DFT-r2SCAN predicts that Ta5N6 (#182) has a K_0 of 310 GPa. In experiments on Ta5N6 (P63/mcm), the bulk modulus is 287 GPa (powder, synchrotron XRD in a diamond anvil cell to 41 GPa). DFT-r2SCAN predicts that Ba2ZrNbO6 (#146) has a calculated energy gap of 1.05 eV. DFT-PBEsol gives NiSi2(331) (#225) (spin-paired calculation) a surface energy per unit area of 1.35 J m-2. DFT-r2SCAN gives CaRh2B2 (#70) a mass per unit volume of 6.19 g/cm³, an energy relative to competing phases of -39 meV/atom, a cohesive energy per atom of 5.75 eV atom⁻¹ and a DOS(E_F) of 0.16 per eV per atom. band alignment in G0W0 (on r2SCAN's bands) predicts that CrTa2Re2O15(001) (#5) has an E_vac − E_VBM at the G0W0 level of 9.94 eV and an E_vac − E_CBM (G0W0, most stable face) of 7.15 eV. DFT-HSE06 gives orthorhombic perovskite SrTcO3 (#62) a calculated direct band gap of 2.72 eV, a mass per unit volume of 6.32 g/cm³ and an energy relative to competing phases of -56 meV/atom. r2SCAN+rVV10 gives La5Zn3P3O5Br2 (#129) a formation energy from the elements of -2.52 eV atom⁻¹. r2SCAN+U predicts that YW2MoO8 (#13) has a K_0 of 181 GPa. r2SCAN+rVV10 gives chalcopyrite BeSnP2 a formation energy from the elements of -0.30 eV atom⁻¹. DFT-r2SCAN gives Ti7C6 (#148) a mass per unit volume of 4.74 g/cm³, an energy relative to competing phases of -10 meV/atom, a cohesive energy per atom of 7.02 eV atom⁻¹ and a DOS(E_F) of 0.20 per eV per atom. DFT-r2SCAN gives ZrSiSb (#129) a magnetic moment per atom of 0.00 Bohr magnetons per atom. DFT-r2SCAN gives Mg2CoNi3 (#194) a mass per unit volume of 6.08 g/cm³, an energy relative to competing phases of 13 meV/atom, a cohesive energy per atom of 3.79 eV atom⁻¹ and a DOS(E_F) of 0.68 per eV per atom. DFT-r2SCAN gives the (10-11) surface of GaAl2N3 (P3m1) (remark: may be polar) a surface energy per unit area of 2.78 J m-2. DFT-r2SCAN predicts that the (110) surface of Sr2ZrSnSi2O10 (P-1) (against: GaN) has a semilocal ionisation potential IP = E_vac − E_V of 6.82 eV and an electron affinity χ from a semilocal functional of 2.11 eV. r2SCAN+rVV10 gives K2Sr2Mg5Ti2Sb6TeO30 (R3) a cell volume per atom of 12.8 Å^3/atom. derived from HSE06, and from the study of a defect (r2SCAN, against HSE06's band edges, with one trapped carrier's self-interaction removed) gives the Be_Al defect in Cs3RbTlAl3S8 (#2) an energy separation between the dopant's acceptor level and the closer band edge of 1.30 eV.